Simulation summary

When La2MoO6 (Ccce) is calculated with DFT-HSE06, the calculated electronic band gap is 4.00 eV. In experiments on La2MoO6 (I-42m), the band gap is 3.65 eV (powder, absorption edge from reflection spectrum).
We ran DFT-HSE06 on wurtzite AlN and found that its calculated electronic band gap is 5.60 eV. Experiment gives AlN (P63mc) a band gap of 6.2 eV (wurtzite, 300 K, direct).
When CuFeSe2 (P-42m) is calculated with r2SCAN+rVV10, the calculated electronic band gap is 0.57 eV.
We ran HSEsol on Sr3AsCl3 (Pm-3m) and found that its calculated electronic band gap is 2.30 eV.
When Cs₂TiI₆ (cesium titanium iodide) (Fm3̄m) is calculated with HSEsol, the calculated electronic band gap is 1.78 eV. Measurements on it find an optical gap of 1.02 eV (powder, indirect optical onset).
We ran DFT-HSE06 on wolframite-type GaTaO₄ (P2/c) and found that its calculated electronic band gap is 5.20 eV. When GaTaO4 (P2/c) is measured, the band gap is 4.61 eV (powder, diffuse reflectance).
We ran DFT-HSE06 on the K-Ba-Hg-Bi compound KBaHgBi (F4̄3m) and found that its calculated electronic band gap is 1.09 eV.
When spinel Y₂CdSe₄ is calculated with DFT-HSE06, the calculated electronic band gap is 1.49 eV.
When TiCrGe (P-62m) (no spin) is calculated with DFT-r2SCAN, the calculated electronic band gap is 0.00 eV.
We ran GW (G0W0 from r2SCAN) on PbFCl-type CaBrF (P4/nmm) (start: r²SCAN) and found that its calculated electronic band gap is 8.08 eV.
We ran r2SCAN+rVV10 on NiTiN₂ (nickel titanium nitride) (R3̄m) and found that its calculated electronic band gap is 1.04 eV.
When La₂GaAlO₆ (lanthanum gallium aluminum oxide) (C2/m) is calculated with DD-r2SCANH with spin-orbit coupling, the calculated electronic band gap is 6.22 eV.